Simulation summary

B2 rubidium iodide was studied in DFT-LDA, where its cell volume per atom equals 38.3 Å³/atom. In the lab, RbI (Fm-3m) shows a volume of 49.21 Å³/atom (diffraction). zinc-blende CdTe (space group F-43m) was studied in DFT (PBE), where its cell volume per atom equals 35.8 Å³/atom. As measured, CdTe (F-43m) has a volume of 34.01 Å³/atom (diffraction). GaBP2 (space group P3m1) was studied in SevenNet-l3i5 (machine-learned potential), where its cell volume per atom equals 15.9 Å³/atom. AlB2-type tantalum diboride was studied in DFT (PBE), where its cell volume per atom equals 9.2 Å³/atom. In experiments on it, the volume is 8.81 Å³/atom (diffraction). Within Stillinger-Weber (force field), zinc-blende ZnSe (space group F-43m) (-1.6% uniaxial strain along [001]) is found to have a cell volume per atom of 22.7 Å³/atom. In the lab, unstrained ZnSe (F-43m) shows a volume of 22.76 Å³/atom (diffraction). AgAl (space group P-3m1) was studied in DFT (PBEsol), where its cell volume per atom equals 16.3 Å³/atom. In experiments on AgAl (R-3m), the volume is 17.18 Å³/atom (diffraction). Within PET-OMAD-S (machine-learned potential), L12 ScGa3 is found to have a cell volume per atom of 16.5 Å³/atom. When ScGa3 (Pm-3m) is measured, the volume is 17.17 Å³/atom (diffraction). Within DFT (PBEsol), Al3InSb4 (space group P-43m) is found to have a cell volume per atom of 30.5 Å³/atom. Within optB88-vdW, K2NaRhF6 (space group Fm-3m) is found to have a cell volume per atom of 14.6 Å³/atom. In the lab, it shows a volume of 14.62 Å³/atom (diffraction). A15 Nb3Sb (6 GPa) was studied in DFT-LDA, where its cell volume per atom equals 17.3 Å³/atom. Experimentally, Nb3Sb (Pm-3n) at ambient pressure has a volume of 18.19 Å³/atom (diffraction). Within PBE+D3(BJ), white tin (tin) is found to have a cell volume per atom of 27.1 Å³/atom. Measurements on it find a volume of 27.05 Å³/atom (diffraction). Ga4SbAs3 (space group P-43m) was studied in r2SCAN meta-GGA, where its cell volume per atom equals 24.3 Å³/atom. Within BLYP+D3, CsO (space group Immm) (-1.2% biaxial strain in the (001) plane) is found to have a cell volume per atom of 27.9 Å³/atom. When unstrained CsO (Immm) is measured, the volume is 26.11 Å³/atom (diffraction). 2H-SiC (space group P63mc) was studied in DFT (PBE), where its cell volume per atom equals 10.5 Å³/atom. As measured, it has a volume of 10.34 Å³/atom (diffraction). ScGa2AlN4 (space group P-4m2) was studied in DFT (PBEsol), where its cell volume per atom equals 11.8 Å³/atom. Within DFT (PBE), calcium fluoride (space group Fm-3m) is found to have a cell volume per atom of 14.0 Å³/atom. Experiment gives CaF2 (Fm-3m) a volume of 13.59 Å³/atom (diffraction). rock salt hafnium nitride was studied in PET-OMAD-S (machine-learned potential), where its cell volume per atom equals 11.4 Å³/atom. Experimentally, HfN (Fm-3m) has a volume of 11.53 Å³/atom (diffraction). Within r2SCAN meta-GGA, rock-salt ZrN (space group Fm-3m) (+3.6% biaxial strain in the (001) plane) is found to have a cell volume per atom of 12.7 Å³/atom. When unstrained ZrN (Fm-3m) is measured, the volume is 11.99 Å³/atom (diffraction). Within DFT (PBEsol), TiSi2C3 (space group I-4m2) (ε_biax = +1% in the (001) plane) is found to have a cell volume per atom of 11.3 Å³/atom. Within r2SCAN meta-GGA, B3 zinc oxide (9 GPa) is found to have a cell volume per atom of 11.3 Å³/atom. Measurements on ZnO (P63mc) at ambient pressure find a volume of 11.90 Å³/atom (293 K, diffraction). AlGaN2 (space group R-3m) was studied in DFT (PBEsol), where its cell volume per atom equals 8.9 Å³/atom. bcc vanadium was studied in PW91, where its cell volume per atom equals 13.6 Å³/atom. As measured, V (Im-3m) has a volume of 13.94 Å³/atom (diffraction). double perovskite barium magnesium tungstate was studied in PET-OMat-S (machine-learned potential), where its cell volume per atom equals 13.9 Å³/atom. In the lab, Ba2MgWO6 (Fm-3m) shows a volume of 13.35 Å³/atom (diffraction). Within PET-OMAD-S (machine-learned potential), calcium tungstate (space group I4_1/a) is found to have a cell volume per atom of 12.8 Å³/atom. Measurements on it find a volume of 13.03 Å³/atom (diffraction). Within PET-OMat-S (machine-learned potential), CoNiSi2 (space group P4/mmm) is found to have a cell volume per atom of 10.9 Å³/atom. Within PET-MAD-S 1.6 (machine-learned potential), TiTaC2 (space group R-3m) is found to have a cell volume per atom of 10.6 Å³/atom. Within RPBE, c-silicon is found to have a cell volume per atom of 20.8 Å³/atom. In experiments on Si (Fd-3m), the volume is 20.02 Å³/atom (diffraction). gray antimony (Sb) was studied in PBE+D3(BJ), where its cell volume per atom equals 29.7 Å³/atom. Experimentally, it has a volume of 29.96 Å³/atom (4 K, diffraction). Within DFT (PBEsol), cubic lutetium dihydride is found to have a cell volume per atom of 10.2 Å³/atom. As measured, LuH2 (Fm-3m) has a volume of 10.62 Å³/atom (diffraction). δ-titanium hydride (ε_biax = +2% in the (001) plane) was studied in DFT (PBEsol), where its cell volume per atom equals 6.9 Å³/atom. Experimentally, unstrained TiH2 (Fm-3m) has a volume of 7.25 Å³/atom (diffraction). GeC (space group R-3m) (+2% uniaxial strain along [1-100]) was studied in GFN1-xTB (tight binding), where its cell volume per atom equals 13.1 Å³/atom. CuRhAl2 (space group P4/mmm) was studied in RPBE, where its cell volume per atom equals 13.7 Å³/atom.